Computed values

| Crystal | Symmetry | Case | Functional | Remark | Result | measured |
|---|---|---|---|---|---|---|
| MoSn$_{2}$ | P6$_{2}$22 | - | AM05 | - | calculated electronic band gap 0.20 eV | - |
| Ge3Si3N8 | C2 | +2.4% uniaxial strain along [100] | HSE06@PBE | - | calculated smallest direct gap 4.202 eV | - |
| GaAl$_{2}$Sb$_{3}$ | P3m1 | - | GGA-PBE | - | calculated density 4.483 g cm⁻³; mean NN distance 2.695 Å; a-axis lattice constant 4.405 Å; unit cell dimension c 10.78 Å; mean distance between the antimony site and the 4 closest atoms 2.696 Å | - |
| Sc3InN4 | Pmmm | +1.5% shear strain between [100] and [010] | GGA-PBE | - | strain energy 1.234 meV per atom; shear component of the stress tensor 2.217 GPa | - |
| Pb$_{2}$Cd$_{3}$S$_{4}$Se | Imm2 | -0.75% biaxial strain parallel to (001) | rev-vdW-DF2 | - | calculated smallest direct gap 1.066 eV | - |
| rock salt InAs | Fm$\bar{3}$m | - | MACE-MPA-0 (machine-learned potential) | - | bulk modulus 63 GPa | bulk modulus = 40.6 GPa (rock-salt, high-pressure phase, extrapolated to zero pressure, EDXD) |
| MoReTe$_{4}$ | R3m | - | r²SCAN+rVV10 | - | calculated electronic band gap 0.00 eV | - |
| Ba$_{2}$HfTiO$_{6}$ | Fm$\bar{3}$m | - | LAK | - | calculated electronic band gap 2.93 eV | BaHf0.5Ti0.5O3 (alloy, amorphous): optical gap = 4.6 eV (film, spectroscopic ellipsometry) |
| TaTiGe$_{2}$Si$_{2}$ | F222 | - | MACE-MPA-0 (machine-learned potential) | without LO-TO splitting | highest optical phonon frequency at Γ 327 1/cm | - |
| ordered Sc$_{0.625}$Al$_{0.375}$N | R$\bar{3}$m | - | PBE0 | - | calculated electronic band gap 2.17 eV | - |
| CsSr$_{2}$AsCl$_{2}$ | P$\bar{6}$m2 | - | r²SCAN | - | electron band mass 0.37 m₀ | - |
| La$_{2}$TiNbO$_{7}$ | Ama2 | - | DFT-LDA | - | calculated density 6.237 g cm⁻³; mean NN distance 2.028 Å; a-axis lattice constant 7.420 Å; cell length b 7.276 Å; unit cell dimension c 10.46 Å; mean distance between the titanium site and the 7 closest atoms 2.217 Å | - |
| SrO | Fm-3m | on the lattice of BaO | TPSS | - | harmonic mean of the directional hole effective masses 0.907 m₀ | - |
| AuFeOS | R3m | +1.2% biaxial strain in the (0001) plane | rev-vdW-DF2 | - | a-axis lattice constant 2.899 Å; unit cell dimension c 24.59 Å; calculated density 8.375 g cm⁻³; mean NN distance 2.251 Å; shortest Fe–neighbor distance in the first coordination shell 1.933 Å; longest center-to-vertex distance in the Fe coordination polyhedron 1.933 Å | - |
| Ge6SiC5 | Cm | - | LAK | doubtful: it includes the strain energy of another functional's geometry | formation enthalpy 0.81 eV/atom | - |
| InGa$_{2}$AlSe$_{6}$ | R3 | -2% uniaxial deformation along [0001] | DFT-LDA | - | strain energy 2.739 meV per atom; longitudinal stress in uniaxial tension (+) or compression (−) -1.960 GPa | - |
| TiCrCo$_{4}$ | F$\bar{4}$3m | -2.25% biaxial strain parallel to (001) | GGA-PBE | - | average DOS within approximately ±0.2 eV of the Fermi level 1.428 states/eV per atom; spin polarization ratio near the Fermi energy -13.54 %; largest on-site spin moment 2.294 Bohr magnetons; strain energy 10.83 meV per atom; average in-plane normal stress (+ tensile, − compressive) -6.510 GPa | - |
| Hf$_{3}$S$_{4}$Se$_{2}$ | P$\bar{3}$m1 | [0001]–[1$\bar{1}$00] shear strain: +2.25% | HSEsol | - | calculated electronic band gap 0.71 eV | - |
| ordered InTe$_{0.5}$Se$_{0.5}$ | R3m | - | DFT-LDA | - | bulk modulus 28 GPa | - |
| GaSbSe$_{2}$Te | - | sheet | HSE06@PBE | doubtful | E$_{vac}$ − E$_{CBM}$ 5.04 eV | - |
| Ba3Ti2SnO9 | Cmmm | -0.75% biaxial strain in the (010) plane | rigid-ion Morse (force field) | - | volume 13.1 Å3/atom | - |
| stannite Cu$_{2}$FeSnS$_{4}$ | - | +4.5% uniaxial deformation along [110] | GGA-PBE | - | a-axis lattice constant 5.610 Å; unit cell dimension c 10.43 Å; calculated density 4.353 g cm⁻³; mean NN distance 2.339 Å; shortest S–neighbor distance in the first coordination shell 2.305 Å; longest center-to-vertex distance in the S coordination polyhedron 2.544 Å | unstrained Cu2FeSnS4 (stannite, I-42m): density = 4.47 g/cm³ (from X-ray cell); unstrained Cu2FeSnS4 (tetragonal (stannite), I-42m): a = 5.454 Å |
| B2 NdCd | - | +1% biaxial strain parallel to (110) | GGA-PBE | - | net magnetic moment μ 1.99 μB per atom | - |
| YBiTa$_{2}$O$_{4}$S$_{4}$ | - | sheet | WC | doubtful | E$_{vac}$ − E$_{CBM}$ 3.26 eV | - |
| LiPt$_{7}$ | Fm$\bar{3}$m | - | GGA-PBEsol | - | volume 14.5 Å3/atom | volume = 14.41 Å³/atom (diffraction) |
| Fe$_{4}$Co | Fmmm | [100]–[010] shear strain: +6.75% | PET-OMat-S (machine-learned potential) | - | strain energy 17.49 meV per atom; shear component of the stress tensor 7.361 GPa | - |
| Fe2Co3Ni3 | Pmmm | +4.5% biaxial strain in the (001) plane | GGA-PBEsol | doubtful | strain energy 24.63 meV per atom | - |
| ordered Ge$_{0.75}$Si$_{0.25}$ | P6$_{3}$mc | [0001]–[1$\bar{1}$00] shear strain: +4.5% | PET-MAD-S 1.6 (machine-learned potential) | - | strain energy 4.919 meV per atom; shear component of the stress tensor 1.645 GPa | - |
| LaN$_{3}$O$_{6}$ | R3m | -1.2% biaxial strain parallel to (0001) | GGA-PBEsol | doubtful | electron band mass 3.50 m₀ | - |
| Ga<sub>4</sub>S<sub>2</sub>SeTe | P3m1 | - | PBEsol0 | - | calculated electronic band gap 1.19 eV | - |
| ordered GeS$_{0.5}$Te$_{0.5}$ | P4/mmm | at a pressure of 3 GPa | GGA-PBE | - | relative volume change -4.889 % | - |
| Ge$_{2}$InScTe$_{5}$ | P3m1 | - | rev-vdW-DF2 | - | volume 29.2 Å3/atom | - |